With HSE06, we obtain for MgCu2SiSeTe3 (Cm, no. 8) (+0.75% (001) biaxial strain) an a-axis lattice constant of 8.591 Å, a b lattice parameter of 8.632 Å, a cell length c of 7.128 Å, a mass per unit volume of 4.997 g/cm³, a ⟨dNN⟩ of 2.473 Å and a shortest Se–neighbor distance in the first coordination shell of 2.322 Å.
With HSE06, we obtain for Ca2MoO5 (C2, no. 5) (under an applied pressure of 3 GPa) an a-axis lattice constant of 10.33 Å, a b lattice parameter of 4.280 Å, a cell length c of 6.385 Å, a mass per unit volume of 3.651 g/cm³, a ⟨dNN⟩ of 1.932 Å and a shortest Ca–neighbor distance in the first coordination shell of 2.239 Å.
With r²SCAN, we obtain for Sn5GeSi3C (Cm, no. 8) (under an applied pressure of 0.5 GPa) an a-axis lattice constant of 21.43 Å, a b lattice parameter of 4.113 Å, a cell length c of 5.827 Å, a mass per unit volume of 5.120 g/cm³, a ⟨dNN⟩ of 2.394 Å and a shortest C–neighbor distance in the first coordination shell of 2.215 Å.
With r²SCAN, we obtain for KNaGe2H6 (Pm, no. 6) an a-axis lattice constant of 4.737 Å, a b lattice parameter of 5.262 Å, a cell length c of 6.550 Å, a mass per unit volume of 2.270 g/cm³, a ⟨dNN⟩ of 1.807 Å and an angle β between the conventional lattice vectors a and c of 107.0 deg.
With r²SCAN, we obtain for BaAl2O4 (Ama2) (+1% biaxial strain in the (001) plane) an a-axis lattice constant of 8.896 Å, a b lattice parameter of 9.215 Å, a cell length c of 5.130 Å, a mass per unit volume of 4.032 g/cm³, a ⟨dNN⟩ of 1.903 Å and a shortest O–neighbor distance in the first coordination shell of 1.755 Å. Experiment gives unstrained BaAl2O4 (P63) a density of 3.99 g/cm³.
With r²SCAN, we obtain for γ-Ge3N4 (Fd-3m) (at 2.5 GPa) an a-axis lattice constant of 8.188 Å, a mass per unit volume of 6.628 g/cm³, a ⟨dNN⟩ of 1.914 Å, a shortest Ge–neighbor distance in the first coordination shell of 1.887 Å, a largest Ge–ligand distance in the first coordination shell of 1.984 Å and a (V − V0)/V0 of -0.983 %. As measured, Ge3N4 (γ, spinel, Fd-3m) at ambient pressure has a = 8.213 Å and a density of 6.57 g/cm³.
Calculations on Na2LaSbTe4 (P2/m, no. 10) with r²SCAN yield an a-axis lattice constant of 7.885 Å, a b lattice parameter of 4.533 Å, a cell length c of 7.932 Å, a mass per unit volume of 5.069 g/cm³, a ⟨dNN⟩ of 3.167 Å and an angle β between the conventional lattice vectors a and c of 109.2 deg.
Calculations on Sn4SSe3 (R-3m) (-2.4% uniaxial strain along [1-100]) with r²SCAN yield an a-axis lattice constant of 4.150 Å, a cell length c of 41.68 Å, a mass per unit volume of 5.872 g/cm³, a ⟨dNN⟩ of 2.951 Å, a shortest Sn–neighbor distance in the first coordination shell of 2.895 Å and a largest Sn–ligand distance in the first coordination shell of 3.001 Å.
Calculations on Ca3SiO (Imma, no. 74) with r²SCAN yield an a-axis lattice constant of 6.636 Å, a b lattice parameter of 9.387 Å, a cell length c of 6.658 Å, a mass per unit volume of 2.631 g/cm³, a ⟨dNN⟩ of 2.505 Å and a shortest Ca–neighbor distance in the first coordination shell of 2.356 Å. In experiments on Ca3SiO (Imma), a = 6.67, b = 9.43, c = 6.67 Å (powder X-ray diffraction, on the paper's own axes).
Calculations on TaNb2Mo5 (I4/mmm, no. 139) with r²SCAN yield an a-axis lattice constant of 4.527 Å, a cell length c of 12.81 Å, a mass per unit volume of 10.71 g/cm³, a ⟨dNN⟩ of 2.766 Å, a shortest Ta–neighbor distance in the first coordination shell of 2.763 Å and a largest Ta–ligand distance in the first coordination shell of 2.763 Å.
With HSE06, we obtain for Cs2Cu2Cl2IBr (Amm2, no. 38) (+3% uniaxial strain parallel to [001]) an a-axis lattice constant of 7.518 Å, a b lattice parameter of 4.395 Å, a cell length c of 16.22 Å, a mass per unit volume of 4.155 g/cm³, a ⟨dNN⟩ of 2.724 Å and a shortest Cs–neighbor distance in the first coordination shell of 3.479 Å.
With r2SCAN+rVV10, we obtain for AlSiTe3 (C2/m, no. 12) (+0.5% (001) biaxial strain) an a-axis lattice constant of 6.890 Å, a b lattice parameter of 11.94 Å, a cell length c of 7.520 Å, a mass per unit volume of 4.932 g/cm³, a ⟨dNN⟩ of 2.535 Å and a shortest Al–neighbor distance in the first coordination shell of 2.837 Å.
Calculations on Sc2InGaN4 (P2/m) (+0.8% biaxial strain in the (001) plane) with r²SCAN yield an a-axis lattice constant of 5.460 Å, a b lattice parameter of 3.227 Å, a cell length c of 5.526 Å, a mass per unit volume of 5.998 g/cm³, a ⟨dNN⟩ of 2.233 Å and a shortest Sc–neighbor distance in the first coordination shell of 2.218 Å.
With GGA-PBEsol, we obtain for β-SrCN2 (R-3m, no. 166) (under an applied pressure of 6 GPa) an a-axis lattice constant of 3.797 Å, a cell length c of 14.97 Å, a mass per unit volume of 3.403 g/cm³, a ⟨dNN⟩ of 1.556 Å, a shortest N–neighbor distance in the first coordination shell of 1.231 Å and a largest N–ligand distance in the first coordination shell of 1.231 Å. Experiment gives SrCN2 (R-3m) at ambient pressure a = 3.973, c = 15.028 Å (293 K, diffraction).
With r²SCAN, we obtain for Mg2Pb3S5 (R-3m, no. 166) (+1% uniaxial strain parallel to [1-100]) an a-axis lattice constant of 4.006 Å, a cell length c of 50.06 Å, a mass per unit volume of 5.986 g/cm³, a ⟨dNN⟩ of 2.809 Å, a shortest S–neighbor distance in the first coordination shell of 2.676 Å and a largest S–ligand distance in the first coordination shell of 2.974 Å.
With r²SCAN, we obtain for BiSeO (I4/mmm, no. 139) an a-axis lattice constant of 3.994 Å, a cell length c of 15.54 Å, a mass per unit volume of 8.143 g/cm³ and a ⟨dNN⟩ of 2.353 Å.
Calculations on Ca2GaGe (Amm2, no. 38) with r²SCAN yield an a-axis lattice constant of 4.134 Å, a b lattice parameter of 4.442 Å, a cell length c of 11.04 Å, a mass per unit volume of 3.644 g/cm³ and a ⟨dNN⟩ of 2.857 Å.
Calculations on Sc2SSe2 (Immm, no. 71) (+3% (001) biaxial strain) with r²SCAN yield an a-axis lattice constant of 3.850 Å, a b lattice parameter of 5.565 Å, a cell length c of 11.33 Å, a mass per unit volume of 3.831 g/cm³, a ⟨dNN⟩ of 2.653 Å and a shortest S–neighbor distance in the first coordination shell of 2.633 Å.
Calculations on NiSe2 (P-3m1, no. 164) (+1.2% (0001) biaxial strain) with r2SCAN+D3(BJ) yield an a-axis lattice constant of 3.584 Å, a cell length c of 4.890 Å, a mass per unit volume of 6.614 g/cm³, a ⟨dNN⟩ of 2.392 Å, a shortest Ni–neighbor distance in the first coordination shell of 2.392 Å and a largest Ni–ligand distance in the first coordination shell of 2.392 Å. Experimentally, unstrained NiSe2 (pyrite, Pa-3) has a density of 6.792 g/cm³ (powder, X-ray).
Calculations on MgCdZn4Te6 (P3m1, no. 156) with r²SCAN yield an a-axis lattice constant of 4.406 Å, a cell length c of 21.75 Å, a mass per unit volume of 5.283 g/cm³ and a ⟨dNN⟩ of 2.673 Å.
Calculations on Y2IrSi (Amm2, no. 38) (+2% uniaxial strain parallel to [001]) with r²SCAN yield an a-axis lattice constant of 3.878 Å, a b lattice parameter of 4.207 Å, a cell length c of 10.85 Å, a mass per unit volume of 7.466 g/cm³, a ⟨dNN⟩ of 2.713 Å and a shortest Ir–neighbor distance in the first coordination shell of 2.463 Å.
Calculations on Li2HfI6 (R-3, no. 148) with HSE06+D3 yield an a-axis lattice constant of 7.211 Å, a cell length c of 20.96 Å, a mass per unit volume of 5.033 g/cm³ and a ⟨dNN⟩ of 2.865 Å.
Calculations on Co2C (Pnnm, no. 58) (+2.4% uniaxial strain parallel to [100]) with r²SCAN yield an a-axis lattice constant of 4.423 Å, a b lattice parameter of 4.277 Å, a cell length c of 2.835 Å, a mass per unit volume of 8.041 g/cm³, a ⟨dNN⟩ of 1.881 Å and a shortest C–neighbor distance in the first coordination shell of 1.881 Å. Experiment gives Co2C (Pnnm) a = 4.371, b = 4.447, c = 2.897 Å (diffraction, on the paper's own axes). Experiment gives unstrained Co2C (Pnnm) a density of 7.76 g/cm³.
Calculations on Ti4ZnInN2 (P-6m2, no. 187) (-2% uniaxial strain parallel to [1-100]) with r²SCAN yield an a-axis lattice constant of 2.999 Å, a cell length c of 13.71 Å, a mass per unit volume of 6.147 g/cm³, a ⟨dNN⟩ of 2.266 Å, a shortest N–neighbor distance in the first coordination shell of 2.057 Å and a largest N–ligand distance in the first coordination shell of 2.087 Å.